Computed values

We ran PBEsol on ZrNbTi2Si4 (zirconium niobium titanium silicide) (Pmm2, no. 25) (pressure: 10 GPa) and found that its volume is 14.4 Å³ per atom.
We ran WC on Li2AgSb (Cmcm) (+2.4% biaxial strain in the (001) plane) and found that its volume is 20.8 Å³ per atom. When unstrained Li2AgSb (F-43m) is measured, the volume is 17.83 Å³/atom (diffraction).